- Ga3BaSi (I4mm): DFT (r2SCAN) E_f -0.41 eV atom⁻¹
- CaSrNa2Sb2 (P-4m2), 2 + 2 superlattice: DFT (r2SCAN) (remark: doubtful) electron effective mass m* 0.60 m0
- Zn4S2SeTe (I-4): DFT (r2SCAN) E_f -0.81 eV atom⁻¹
- Sn4Au4LaSr (P4mm), 1 + 1 superlattice: SCAN DOS near EF (about ±0.4 eV) 0.360 states/eV per atom
- cubic calcium metagermanate perovskite: AM05 (remark: doubtful: it includes the strain energy of another functional's geometry) E_f -2.20 eV atom⁻¹; vs measured: CaGeO3 (triclinic, P-1): formation enthalpy -2.6642 eV/atom (298 K)
- zinc blende ZnS: r²SCAN+D3(BJ) volume 19.3 A^3/atom; vs measured: volume 19.78 Å³/atom (diffraction)
- ZnHg3SeSTe2 (P3m1), 1 + 1 superlattice: DFT (r2SCAN) ρ_calc 7.169 g/cm^3, average nearest-neighbour interatomic distance 2.600 angstrom, a 4.379 angstrom, unit-cell edge length c 14.41 angstrom, average distance d_avg from S to the 4 nearest atoms 2.622 angstrom, average distance d_avg from Se to the 4 nearest atoms 2.637 angstrom
- SnHf3 (Pm-3n): hybrid DFT (HSE06) calculated bandgap energy 0.00 eV
- VSe2H, ultrathin sheet: HSE06+D3 electron affinity (EA) 3.98 eV
- Pt3Pd3Ta2Mg4 (Pmma), 2 + 2 superlattice: DFT (r2SCAN) volume 15.7 A^3/atom
- Cu2V5Ta5 (Pmma), 2 + 2 superlattice: hybrid DFT (HSE06) volume 15.2 A^3/atom
- SnVO4 (P-42_1m), 2 + 2 superlattice: TASK (remark: doubtful) electron effective mass m* 4.30 m0
- Ag4Si2TeSSe4 (Pmc2_1), 2 + 2 superlattice: hybrid DFT (HSE06) median optical transition energy 5.704 eV
- VWIr4 (P2/c), 2 + 2 superlattice: hybrid DFT (HSE06) volume 14.1 A^3/atom
- Ti2TaMoCu2 (P4mm), 1 + 1 superlattice: DFT-PBEsol DOS near EF (about ±0.4 eV) 0.737 states/eV per atom
- RuFeBa2O6 (Fm-3m): DFT (r2SCAN) largest atomic spin magnetic moment 4.002 Bohr magnetons